Calculated properties

CoOs4Hf5 (space group P4/mmm, no. 123), biaxially strained by +3% in the (001) plane, cell otherwise fixed by AM05 → calculated band gap 0.00 eV
ZnSc6Se2 (space group P-62m, no. 189), constrained to the Sc6ZnTe2 lattice by r2SCAN meta-GGA → calculated band gap 0.00 eV
MnCoPd2Ni2 (space group P2/m), +1.5% uniaxial strain along [010], other dimensions held by HSE06 hybrid DFT → calculated band gap 0.00 eV
hexagonal CdTe by optB88-vdW → calculated band gap 0.47 eV; vs lab value: CdTe (P63mc): band gap = 1.47 eV (film, UV-Vis absorption)
C6H6S6 (space group P21/c, no. 14), at 3 GPa by HSE06+D3 → calculated band gap 3.35 eV
Cu3Au-type SnNi3, under uniaxial strain of -1.2% in the [001] direction by HSE06 hybrid DFT → calculated band gap 0.00 eV; vs lab value: unstrained SnNi3 (P63/mmc): band gap = 0 eV (a metal, no gap)
NbC (space group F-43m, no. 216) by HISS → calculated band gap 0.00 eV; vs lab value: NbC (NaCl type, Fm-3m): band gap = 0 eV (a metal, no gap)
W3NbSe8 (space group Pmm2, no. 25) by HSE06+D3(BJ) → calculated band gap 0.00 eV
C7H7NO2S4 (space group P21/c, no. 14) by rVV10 → calculated band gap 1.29 eV
Sr2Bi2O2Se3 (space group C2/m) by HSE06 hybrid DFT → calculated band gap 1.75 eV
PtTaSe4 (space group P2/m, no. 10), at 0.5 GPa by r2SCAN+D3(BJ) → calculated band gap 0.00 eV
C6H4N2O (space group P21/c, no. 14), at 0.5 GPa by HSE06+D3 → calculated band gap 3.47 eV